{"formula": "WRuSi", "sg": "P-62m, hexagonal", "xc": "PET-OMat-S (machine-learned potential)", "bulk modulus [GPa]": 258}
{"formula": "In3P2Sb", "sg": "P3m1", "xc": "PET-OMAD-S (machine-learned potential)", "bulk modulus [GPa]": 54}
{"formula": "BeHgS2", "sg": "R3m, rhombohedral", "xc": "MACE-MPA-0 (machine-learned potential)", "bulk modulus [GPa]": 62}
{"formula": "CdS", "sg": "F-43m, cubic", "case": "using the CdSe cell parameters", "observed": "unstrained CdS (wurtzite, P63mc): bulk modulus 62 GPa (298 K)", "xc": "PET-OMAD-S (machine-learned potential)", "bulk modulus [GPa]": 33}
{"formula": "TiRu2IrO8", "sg": "P2/m, monoclinic", "xc": "SevenNet-0 (machine-learned potential)", "bulk modulus [GPa]": 232}
{"formula": "Sr2CdGaBi4", "sg": "I-4m2, tetragonal", "xc": "PET-OMAD-S (machine-learned potential)", "bulk modulus [GPa]": 36}
{"formula": "Ga2AlAs3", "sg": "P3m1, trigonal", "xc": "DFT (PBEsol)", "bulk modulus [GPa]": 71}
{"formula": "Si", "sg": "Ia-3, cubic", "observed": "bulk modulus 117 GPa (Si-III (bc8), pressure derivative fixed at 5, compression)", "xc": "r²SCAN+rVV10", "bulk modulus [GPa]": 94}
{"formula": "fluorite-type LaH2", "observed": "bulk modulus 66.7 GPa (at room temperature, by high-pressure x-ray diffraction)", "xc": "DFT (PBEsol)", "bulk modulus [GPa]": 67}
{"formula": "NaBi3", "sg": "Pm-3m", "xc": "DFT (PBEsol)", "bulk modulus [GPa]": 46}
{"formula": "Sr2HfSnO6", "sg": "P4/mmm, tetragonal", "case": "at 6 GPa", "xc": "DFT (PBEsol)", "bulk modulus [GPa]": 194}
{"formula": "PtAg3", "sg": "Pnnm, orthorhombic", "xc": "PET-OMat-S (machine-learned potential)", "bulk modulus [GPa]": 119}
{"formula": "CdZnAl4O8", "sg": "F-43m, cubic", "xc": "MACE-MPA-0 (machine-learned potential)", "bulk modulus [GPa]": 175}
{"formula": "Hf3CN2", "sg": "Cmmm", "xc": "PET-OMat-S (machine-learned potential)", "bulk modulus [GPa]": 250}
{"formula": "MgZnF4", "sg": "Cmmm, orthorhombic", "xc": "DFT (PBE)", "bulk modulus [GPa]": 96}
{"formula": "GaAl2SbAs2", "sg": "I-4m2, tetragonal", "xc": "SevenNet-l3i5 (machine-learned potential)", "bulk modulus [GPa]": 59}
{"formula": "Li2AgSn", "sg": "Fm-3m, cubic", "xc": "RPBE", "bulk modulus [GPa]": 38}
{"formula": "YInNi2O6", "sg": "R3, rhombohedral", "xc": "PET-OMat-S (machine-learned potential)", "bulk modulus [GPa]": 109}
{"formula": "TiMoCN", "sg": "P3m1, trigonal", "xc": "PET-MAD-S 1.6 (machine-learned potential)", "bulk modulus [GPa]": 267}
{"formula": "CdHg3STe3", "sg": "Pmm2, orthorhombic", "xc": "PET-MAD-S 1.6 (machine-learned potential)", "bulk modulus [GPa]": 42}
{"formula": "CoAl3", "sg": "R-3m, rhombohedral", "xc": "PET-OMat-S (machine-learned potential)", "bulk modulus [GPa]": 103}
{"formula": "Zr3WGe3Si5", "sg": "P2, monoclinic", "xc": "PET-OMAD-S (machine-learned potential)", "bulk modulus [GPa]": 137}
{"formula": "In2Te5", "sg": "I4/m, tetragonal", "xc": "DFT (PBEsol)", "bulk modulus [GPa]": 20}
{"formula": "α-Sn", "observed": "bulk modulus 43 GPa (diamond cubic (alpha))", "xc": "GFN1-xTB (tight binding)", "bulk modulus [GPa]": 59}